{"formula": "D019 InTi₃", "xc": "r2SCAN meta-GGA", "a-axis length [Å]": 5.903, "cell parameter along the c axis [Å]": 4.774, "crystal density [g/cm³]": 5.958, "avg. NN distance r_NN [Å]": 2.930, "minimum first-shell coordination distance d_min of Ti [Å]": 2.926, "distance from Ti to its farthest first-shell neighbor [Å]": 2.970, "observed": "a = 5.85 Å (Ni3Sn type)"}
{"formula": "pyrite-type GeN₂", "xc": "GW (G₀W₀@r2SCAN)", "calculated electronic band gap [eV]": 4.07}
{"formula": "NbSr₂AlO₆", "sg": "No. 123", "xc": "MACE-MPA-0 (machine-learned potential)", "cell volume per atom [Å³/atom]": 12.5}
{"formula": "IrCo8", "sg": "I4/mmm", "xc": "DFT (PBEsol)", "lowest zone-centre optic mode frequency (negative when imaginary) [1/cm]": 132.2}
{"formula": "FePt6Ni", "sg": "P4/mmm", "case": "+1% biaxial strain in the (001) plane", "xc": "DFT (PBEsol)", "ε_⊥ (normal to the (001) plane) [%]": -1.180}
{"formula": "MnMg₇O₈", "sg": "No. 123", "case": "uniaxial strain ε = -0.5% along [110]", "xc": "r2SCAN meta-GGA", "cell volume per atom [Å³/atom]": 9.5}
{"formula": "Mo₂RuSiN₂", "sg": "No. 99", "xc": "AM05", "remark": "doubtful: it includes the strain energy of another functional's geometry", "enthalpy of formation [eV atom⁻¹]": -0.29}
{"formula": "AlPt₆Hf", "sg": "No. 38", "xc": "OFR2", "remark": "doubtful: it includes the strain energy of another functional's geometry", "enthalpy of formation [eV atom⁻¹]": -0.91}
{"formula": "PdBaAs", "sg": "No. 187", "xc": "sX-LDA", "average Fermi velocity [10⁵ m/s]": 5.903}
{"formula": "GaS", "sg": "No. 139", "xc": "DFT-LDA", "cell volume per atom [Å³/atom]": 17.2, "observed": "GaS (P63/mmc): volume 21.57 Å³/atom (diffraction)"}
{"formula": "InAl₂P₂Bi", "sg": "No. 44", "xc": "PET-OMAD-S (machine-learned potential)", "enthalpy of formation [eV atom⁻¹]": -0.21}
{"formula": "CrIr3", "sg": "Pm-3m", "xc": "OFR2", "magnetic moment per atom [μ_B/atom]": 0.31}
{"formula": "Ga₂Fe₂RhIrHf₂", "sg": "No. 115", "xc": "r2SCAN meta-GGA", "crystal density [g/cm³]": 13.04, "avg. NN distance r_NN [Å]": 2.650, "a-axis length [Å]": 4.332, "cell parameter along the c axis [Å]": 6.128, "average of the 8 shortest interatomic distances from the Fe site [Å]": 2.653}
{"formula": "InGaAs2", "sg": "P3m1", "xc": "DFT (PBEsol)", "enthalpy of formation [eV atom⁻¹]": -0.22}
{"formula": "ZrW2Se4Te2", "sg": "P3m1", "xc": "r2SCAN meta-GGA", "electronic density of states near the Fermi level (within about 0.2 eV) [states/eV per atom]": 0.387}
{"formula": "CoZrGe₂", "sg": "No. 129", "xc": "PBEsol+DMFT", "long-time d-shell moment in the paramagnet (maximum over sites) [Bohr magnetons]": 0.177, "largest instantaneous d-shell magnetic moment [Bohr magnetons]": 1.415, "quasiparticle mass enhancement factor m*/m_b": 1.226}